Computed values

PBEsol run on NiAs-type CoAs finished: density of states within about 0.2 eV of the Fermi level = 0.616 states/eV per atom, mean Fermi velocity = 4.775 10⁵ m/s, Drude plasma energy (mean over directions) = 5.742 eV, Drude plasma energy (in the basal plane) = 6.001 eV, Drude plasma energy (along c) = 5.185 eV, resistivity times mean free path, ρλ (mean over directions) = 8.157 10⁻¹⁶ Ω m²
PBE run on fcc Ir (space group Fm-3m), +3% biaxial strain in the (001) plane, other dimensions held finished: density of states within about 0.2 eV of the Fermi level = 1.062 states/eV per atom, mean Fermi velocity = 7.029 10⁵ m/s, Drude plasma energy (mean over directions) = 9.931 eV, Drude plasma energy (in the basal plane) = 9.989 eV, Drude plasma energy (along c) = 9.813 eV, resistivity times mean free path, ρλ (mean over directions) = 3.846 10⁻¹⁶ Ω m² [observed: Ir (Fm-3m): product of resistivity and mean free path = 3.8 10⁻¹⁶ Ω m² (film, 295 K, by Fuchs' model, Fuchs-Sondheimer fit of resistivity against thickness)]
PBEsol run on TiMoZrC (space group P6_3mc, No. 186) finished: density of states within about 0.2 eV of the Fermi level = 1.145 states/eV per atom
PBE run on TaP (space group P-6m2) finished: density of states within about 0.2 eV of the Fermi level = 0.155 states/eV per atom, mean Fermi velocity = 3.538 10⁵ m/s
PBE run on Ag3In (space group Pmm2, No. 25) finished: density of states within about 0.2 eV of the Fermi level = 0.286 states/eV per atom
PBE run on TiAl2 (space group I4/mmm, No. 139) finished: density of states within about 0.2 eV of the Fermi level = 0.530 states/eV per atom, mean Fermi velocity = 4.369 10⁵ m/s
PBEsol run on YP (space group Fm-3m, No. 225) finished: density of states within about 0.2 eV of the Fermi level = 0.116 states/eV per atom, Drude plasma energy (mean over directions) = 2.547 eV, resistivity times mean free path, ρλ (mean over directions) = 53.33 10⁻¹⁶ Ω m²
PBE run on YNi2Si2 (space group I4/mmm) finished: density of states within about 0.2 eV of the Fermi level = 0.632 states/eV per atom
PBEsol run on PdTe2 (space group P-3m1, No. 164), under uniaxial strain of -4.5% in the [11-20] direction, other dimensions fixed finished: density of states within about 0.2 eV of the Fermi level = 0.461 states/eV per atom, mean Fermi velocity = 7.219 10⁵ m/s, Drude plasma energy (mean over directions) = 6.077 eV, energy relative to the unstrained cell = 19.54 meV/atom, uniaxial stress, positive in tension = -6.106 GPa [observed: unstrained PdTe2 (P-3m1): plasma energy = 4.5 eV (in the basal plane, 10 K, infrared reflectivity)]
LDA run on SnGe (space group F-43m), -0.8% biaxial strain in the (001) plane finished: density of states within about 0.2 eV of the Fermi level = 0.057 states/eV per atom
PBEsol run on LiPdIn2 (space group Fm-3m, No. 225) finished: density of states within about 0.2 eV of the Fermi level = 0.262 states/eV per atom, mean Fermi velocity = 10.45 10⁵ m/s, shear modulus (Hill average) = 32.30 GPa, Young's modulus (Hill average) = 85.75 GPa, elastic constant C11 = 99.84 GPa, elastic constant C12 = 74.31 GPa
LDA run on rock-salt ScSb (space group Fm-3m), +1% biaxial strain in the (110) plane finished: density of states within about 0.2 eV of the Fermi level = 0.186 states/eV per atom, mean Fermi velocity = 6.694 10⁵ m/s
PBEsol run on B2 YZn (space group Pm-3m) finished: density of states within about 0.2 eV of the Fermi level = 1.160 states/eV per atom, mean Fermi velocity = 2.861 10⁵ m/s, shear modulus (Hill average) = 34.41 GPa, Young's modulus (Hill average) = 87.91 GPa, elastic constant C11 = 94.87 GPa, elastic constant C12 = 51.28 GPa [observed: C11 = 94 GPa, C12 = 46.5 GPa (single crystal, single-crystal measurement)]
PW91 run on AlB2-type ScB2 finished: density of states within about 0.2 eV of the Fermi level = 0.310 states/eV per atom, mean Fermi velocity = 5.926 10⁵ m/s
r²SCAN run on CsCl-type LiAg (space group Pm-3m) finished: density of states within about 0.2 eV of the Fermi level = 0.277 states/eV per atom, mean Fermi velocity = 10.75 10⁵ m/s, Drude plasma energy (mean over directions) = 7.745 eV, resistivity times mean free path, ρλ (mean over directions) = 9.768 10⁻¹⁶ Ω m²
LDA run on Hf2ZrC3 (space group P-3m1) finished: density of states within about 0.2 eV of the Fermi level = 0.144 states/eV per atom
LDA run on C54-TiSi2, external pressure of 8 GPa finished: density of states within about 0.2 eV of the Fermi level = 0.349 states/eV per atom
r²SCAN run on YB6 (space group Pm-3m), at 5 GPa finished: density of states within about 0.2 eV of the Fermi level = 0.115 states/eV per atom
LDA run on CsCl-type LuCd (space group Pm-3m, No. 221) finished: density of states within about 0.2 eV of the Fermi level = 0.833 states/eV per atom, mean Fermi velocity = 4.248 10⁵ m/s
PBE run on Ni3Ti2S2 (space group R-3m, No. 166) finished: density of states within about 0.2 eV of the Fermi level = 0.970 states/eV per atom
r²SCAN run on WTiCSi (space group Pmm2, No. 25) finished: density of states within about 0.2 eV of the Fermi level = 0.699 states/eV per atom, mean Fermi velocity = 2.730 10⁵ m/s, Drude plasma energy (mean over directions) = 3.772 eV, resistivity times mean free path, ρλ (mean over directions) = 11.97 10⁻¹⁶ Ω m²
PBEsol run on AlB2-type TiB2 (space group P6/mmm) finished: density of states within about 0.2 eV of the Fermi level = 0.130 states/eV per atom, shear modulus (Hill average) = 269.3 GPa, Young's modulus (Hill average) = 604.1 GPa, elastic constant C11 = 675.6 GPa, elastic constant C12 = 71.59 GPa, elastic constant C13 = 112.3 GPa [observed: shear modulus = 249 GPa (ceramic), Young's modulus = 530 GPa (powder, reinforcement particulate), C11 = 690 GPa (single crystal), C12 = 48.98 GPa (single crystal, 300 K), C13 = 95.25 GPa (single crystal, 300 K)]
PBE run on TiTaNb2N4 (space group P4mm, No. 99) finished: density of states within about 0.2 eV of the Fermi level = 0.449 states/eV per atom
r²SCAN run on AgMo (space group P4/nmm) finished: density of states within about 0.2 eV of the Fermi level = 0.755 states/eV per atom, mean Fermi velocity = 4.204 10⁵ m/s
PBE run on alpha-Ti (space group P63/mmc) finished: density of states within about 0.2 eV of the Fermi level = 1.100 states/eV per atom, mean Fermi velocity = 2.550 10⁵ m/s, Drude plasma energy (mean over directions) = 3.812 eV, Drude plasma energy (in the basal plane) = 3.780 eV, Drude plasma energy (along c) = 3.877 eV, resistivity times mean free path, ρλ (mean over directions) = 11.70 10⁻¹⁶ Ω m² [observed: plasma energy = 2.52 eV (Drude fit by eye to infrared optical constants)]
LDA (VWN) run on AlTiCN (space group R3m) finished: density of states within about 0.2 eV of the Fermi level = 0.069 states/eV per atom
AM05 run on W5Nb3 (space group R32, No. 155) finished: density of states within about 0.2 eV of the Fermi level = 0.774 states/eV per atom
LDA run on tetragonal HfH2, +1.6% biaxial strain in (001), no Poisson relaxation finished: density of states within about 0.2 eV of the Fermi level = 0.159 states/eV per atom, mean Fermi velocity = 5.231 10⁵ m/s, Drude plasma energy (mean over directions) = 4.042 eV, Drude plasma energy (in the basal plane) = 3.999 eV, Drude plasma energy (along c) = 4.125 eV, resistivity times mean free path, ρλ (mean over directions) = 19.05 10⁻¹⁶ Ω m²
r²SCAN run on Nb2CN (space group P3m1, No. 156) finished: density of states within about 0.2 eV of the Fermi level = 0.656 states/eV per atom, mean Fermi velocity = 3.726 10⁵ m/s, Drude plasma energy (mean over directions) = 4.722 eV, Drude plasma energy (in the basal plane) = 3.908 eV, Drude plasma energy (along c) = 6.029 eV, resistivity times mean free path, ρλ (mean over directions) = 9.584 10⁻¹⁶ Ω m²
revTPSS run on hexagonal diamond Sn (space group P63/mmc) (remark: doubtful) finished: density of states within about 0.2 eV of the Fermi level = 0.046 states/eV per atom
PBEsol run on LiInGe (space group F-43m, No. 216), with the lattice vectors of LiInSn finished: density of states within about 0.2 eV of the Fermi level = 0.105 states/eV per atom
r²SCAN run on Ta2NbCN2 (space group P3m1, No. 156) finished: density of states within about 0.2 eV of the Fermi level = 0.392 states/eV per atom, Drude plasma energy (mean over directions) = 3.993 eV, Drude plasma energy (in the basal plane) = 4.792 eV, Drude plasma energy (along c) = 1.380 eV, resistivity times mean free path, ρλ (mean over directions) = 14.10 10⁻¹⁶ Ω m², resistivity times mean free path, ρλ (in the basal plane) = 9.777 10⁻¹⁶ Ω m²